| Formula | Symmetry | Case | Theory | Remark | Result | experiment |
|---|---|---|---|---|---|---|
| Rb$_{2}$MgHgF$_{6}$ | Fm$\bar{3}$m, No. 225 | - | r2SCAN meta-GGA | without LO-TO splitting | highest Γ-point phonon frequency 502 cm^-1 | - |
| Ta$_{2}$S$_{5}$ | C2/c, No. 15 | - | r2SCAN+D3(BJ)-ATM | doubtful | static relative permittivity 55.5 | - |
| CrS | P63/mmc | on the lattice of CrSe | HSE06 hybrid DFT | - | near-Fermi-level density of states (DOS, window half-width ≈ 0.2 eV) 0.297 states/eV per atom; spin polarization near E$_{F}$ 100 %; highest spin magnetic moment among all atomic sites 3.931 μB | unstrained CrS (C2/c): ordered moment 3.4 μB (for Cr, 77 K) |
| In$_{2}$Al$_{5}$N$_{4}$As$_{3}$ | Cm, No. 8 | - | MACE-MPA-0 (machine-learned potential) | doubtful: it relaxed to a cell whose proportions differ from the given one's by over 8% | formation enthalpy -0.59 eV/atom | - |
| ZnAl$_{2}$O$_{4}$ spinel | - | - | PET-OMAD-S (machine-learned potential) | without LO-TO splitting | highest Γ-point phonon frequency 746 cm^-1 | highest zone-centre phonon 758 cm⁻¹ (single crystal, Raman) |
| Ti$_{3}$In | I4/mmm, No. 139 | uniaxially strained by -1% along [001] | HSE06 hybrid DFT | - | lowest q = 0 optical phonon frequency ν$_{opt}$ (minus sign if imaginary) 51.93 cm^-1 | - |
| lonsdaleite (C) | P6$_{3}$/mmc, No. 194 | - | DFT-LDA | - | V/N 5.5 Å3/atom | volume 5.66 Å³/atom (diffraction) |
| InAl$_{3}$P$_{3}$As | Pmm2, No. 25 | lattice fixed to that of GaAl$_{3}$P$_{3}$As | HSE06 hybrid DFT | - | computed minimum direct band gap 2.144 eV | - |
| In$_{4}$Se$_{5}$S | Cm, No. 8 | uniaxially strained by +2.4% along [010] | r2SCAN+D3(BJ) | - | computed minimum direct band gap 0.865 eV | - |
| CsRb$_{2}$SbF$_{6}$ | R3, No. 146 | - | PBEsol+D3 | - | average electron effective mass 2.48 mₑ | - |
| KTl$_{2}$TaO$_{4}$ | Cm, No. 8 | - | r2SCAN meta-GGA | - | cell parameter a 10.53 angstrom; unit-cell edge length b 6.361 angstrom; c 5.944 angstrom; mass per unit volume 6.767 g/cm3; average nearest-neighbor distance ⟨d$_{NN}$⟩ 2.102 angstrom; ∠(a, c) of the conventional cell 121.4 degrees | - |
| AgBrCl | P2$_{1}$/m, No. 11 | - | HSE06+D3(BJ) | - | computed energy band gap 0.00 eV | - |
| Tl$_{4}$As$_{3}$Bi | Amm2, No. 38 | - | DFT (PBEsol) | - | Θ$_{D}$ (elastic) 136.1 K | - |
| Ag$_{3}$SbS$_{2}$Te$_{2}$ | C2, No. 5 | - | r2SCAN+D4 | doubtful: the gap is so narrow that the bands may be inverted | directionally averaged hole effective mass (harmonic mean) 0.517 mₑ | - |
| InGa$_{2}$As$_{3}$ | P6$_{3}$mc, No. 186 | - | r2SCAN meta-GGA | doubtful | c-axis phonon thermal conductivity κ$_{ph}$ at T = 300 K 13.93 W m⁻¹ K⁻¹ | - |
| ZrIr$_{7}$ | Fm$\bar{3}$m, No. 225 | - | DFT (PBEsol) | without LO-TO splitting | highest Γ-point phonon frequency 225 cm^-1 | - |
| CdZn$_{2}$SSe$_{2}$ | Imm2, No. 44 | lattice fixed to that of MgZn$_{2}$SSe$_{2}$ | HSE06 hybrid DFT | - | computed minimum direct band gap 2.262 eV | - |
| BaLaIr | P3m1, No. 156 | - | HSE06 hybrid DFT | - | C13 9.88 GPa; C33 21.75 GPa; C44 4.11 GPa; polycrystalline Poisson's ratio ν (Hill average) 0.315; longitudinal acoustic velocity (polycrystalline average) 2.221 km/s; speed of sound (shear waves, polycrystal) 1.155 km/s | - |
| AgAl4 | R-3m | +2% uniaxial strain along [11-20] | DFT-LDA | - | near-Fermi-level density of states (DOS, window half-width ≈ 0.2 eV) 0.330 states/eV per atom; E$_{strained}$ − E$_{unstrained}$ 2.540 meV/atom; uniaxial stress (tension positive) 2.369 GPa | - |
| Cu$_{2}$B$_{2}$S$_{3}$Se | C2, No. 5 | biaxially strained by -2% in the (001) plane | r2SCAN meta-GGA | - | V/N 14.4 Å3/atom | - |
| TiPtAl | P6$_{3}$/mmc, No. 194 | - | AM05 | - | near-Fermi-level density of states (DOS, window half-width ≈ 0.2 eV) 0.688 states/eV per atom | - |
| HfSn$_{3}$S$_{7}$Se | R3m, No. 160 | - | HSE06 hybrid DFT | - | computed minimum direct band gap 1.580 eV | - |
| Sr$_{3}$SeTe$_{2}$ | P$\bar{3}$m1, No. 164 | - | r2SCAN meta-GGA | - | V/N 35.3 Å3/atom | - |
| MgSeO$_{4}$ | Cmcm, No. 63 | - | BLYP | doubtful: it includes the strain energy of another functional's geometry | formation enthalpy -1.38 eV/atom | MgSeO4 (phase not stated): formation enthalpy -968.51 kJ/mol (298 K) |